Computed values

GGA-PBE run on NbTe2, sheet, -1.2% biaxial strain in its plane finished: electronic density of states near the Fermi level (within about 0.2 eV) = 1.101 states/eV per atom, elastic strain energy = 3.168 meV atom⁻¹, mean in-plane 2D stress (positive = tensile) = -0.965 N/m
r2SCAN meta-GGA run on monoclinic InGaAlAs3 in Cm, monoclinic finished: mean atomic volume = 25 A^3/atom
rev-vdW-DF2 run on CdI2-type platinum(IV) selenide, in the unit cell of PtS2 (remark: without LO-TO splitting) finished: ω_max(Γ) = 232 1/cm
r2SCAN meta-GGA run on Pd8Pb3Si in P-6m2, at 4 GPa finished: mean atomic volume = 17 A^3/atom
GGA-PBEsol run on tetragonal LiFePO4 (lithium iron(II) phosphate) in I-4, tetragonal, magnetic ordering: ferromagnetic finished: mean atomic volume = 12 A^3/atom; vs measured: LiFePO4 (Pnma): volume = 10.40 Å³/atom (293 K, diffraction)
SevenNet-l3i5+D3(BJ) (machine-learned potential) run on trigonal In4Te2SeS in P3m1, trigonal finished: c44 = 6.62 GPa, polycrystalline Poisson's ratio ν (Hill average) = 0.330
HSE06@PBE run on Ga2AlBAs4 in Pm, at 3 GPa finished: calculated minimum direct energy gap = 1.361 eV
GGA-PBE run on tetragonal TeMoO6 in P4mm, tetragonal finished: K0 = 159 GPa
BLYP run on L21 VCo2Al finished: mean atomic volume = 12 A^3/atom
GFN1-xTB (tight binding) run on rhombohedral GeCSi6 in R3, rhombohedral, (0001) biaxial strain, ε = -2% finished: mean atomic volume = 17 A^3/atom
r2SCAN meta-GGA run on BaTiO3 in I4/m, -2% biaxial strain in the (001) plane finished: hole effective mass (harmonic mean over directions) = 2.076 m_e, elastic strain energy = 5.067 meV atom⁻¹, mean in-plane stress (negative in compression) = -2.482 GPa
PBE+D3(BJ) run on chloromagnesite (anhydrous magnesium chloride) finished: mean atomic volume = 22 A^3/atom; vs measured: volume = 21.88 Å³/atom (diffraction)
r2SCAN meta-GGA run on Pd5TlAs in P4/mmm finished: calculated Eg = 0.0 eV
HSE06 hybrid DFT run on CdHgTe2 in Cm, Cm order with 56% unlike pairs (remark: doubtful: it includes the strain energy of another functional's geometry) finished: relative energy taking the Cm atomic ordering with 39% unlike-species pairs as zero = 0.812 meV atom⁻¹
DFT-LDA run on tetragonal ZnHgTe2 in P-4m2, tetragonal, (001) biaxial strain, ε∥ = +1.5%, ε⊥ = 0 (remark: doubtful: so small a gap may close between the k-points) finished: calculated Eg = 0.1 eV
GGA-PBE run on cotunnite-type calcium dihydride, (010) biaxial strain, ε∥ = -2.4%, ε⊥ = 0 finished: elastic strain energy = 5.055 meV atom⁻¹, mean in-plane stress (negative in compression) = -2.953 GPa
DFT-LDA run on orthorhombic Al6PAs3Sb2 in Pmm2, orthorhombic, under uniaxial strain of +2.4% in the [010] direction finished: first-shell Al bond distance (max.) = 2.620 Å, average lateral strain = -0.666 %
PBEsol+D3(BJ) run on hydrophilite (calcium dichloride) finished: CBM effective mass = 0.88 m_e
HSEsol run on monoclinic SnSi2O6 in C2, monoclinic, (010) biaxial strain, ε = +2.4% finished: calculated minimum direct energy gap = 5.112 eV
PBE+D3 run on BP in R-3m finished: K0 = 162 GPa; vs measured: BP (zinc blende, F-43m): bulk modulus = 174 GPa (powder, 300 K, XRD in diamond anvil cell)
GGA-PBE run on monoclinic BaNCSCl in P21/m, monoclinic finished: shortest Ba nearest-neighbour distance = 2.872 Å, first-shell Ba bond distance (max.) = 3.671 Å
revTPSS run on tetragonal Sr2IrPdO6 in I4/m, tetragonal, in the unit cell of Sr2IrNiO6 finished: net magnetic moment μ = 0.2 Bohr magnetons per atom
GGA-PBE run on tetragonal TaAl2 in I41/amd, tetragonal, 4 GPa finished: electronic density of states near the Fermi level (within about 0.4 eV) = 0.427 states/eV per atom
r2SCAN meta-GGA run on Mo2Ru2CN3 in P3m1, at 8 GPa finished: volume strain εV = -3.184 %